Simulation summary

When tetragonal Sr2TiSnO6 in P4/mmm, #123 (under 9 GPa) is calculated with B3LYP, the calculated smallest direct gap is 5.106 eV.

When hexagonal NaNbO2 in P63/mmc, #194 is calculated with DFT (PBEsol), the calculated smallest direct gap is 1.660 eV.

When hexagonal AlN in P63/mmc, #194 is calculated with GLLB-SC, the calculated smallest direct gap is 4.544 eV. Measurements on AlN (F-43m) find a smallest direct gap of 5.93 eV (film, spectroscopic ellipsometry).

When orthorhombic ordered Hf0.25Zr0.75O2 in Amm2, #38 ((010) in-plane biaxial strain of +1%) is calculated with DFT (PBEsol), the calculated smallest direct gap is 4.154 eV.

When zincblende GaAs in F-43m, #216 is calculated with DFT (PBEsol), the calculated smallest direct gap is 0.416 eV. Experimentally, GaAs (F-43m) has a band gap of 1.43 eV (bulk).

We ran GW (G0W0 from PBE) on cubic SrTiO3 in Pm-3m, #221 (under 20 GPa) and found that its calculated smallest direct gap is 3.850 eV. In the lab, SrTiO3 (cubic perovskite, Pm-3m) at ambient pressure shows a smallest direct gap of 3.75 eV.

When 2H-SiC in P63mc, #186 is calculated with PBE0@PBE, the calculated smallest direct gap is 5.685 eV. As measured, SiC (3C, F-43m) has a smallest direct gap of 6.0 eV (298 K).

When hexagonal LiZnSb in P63mc is calculated with HSE06@PBE, the calculated smallest direct gap is 0.967 eV.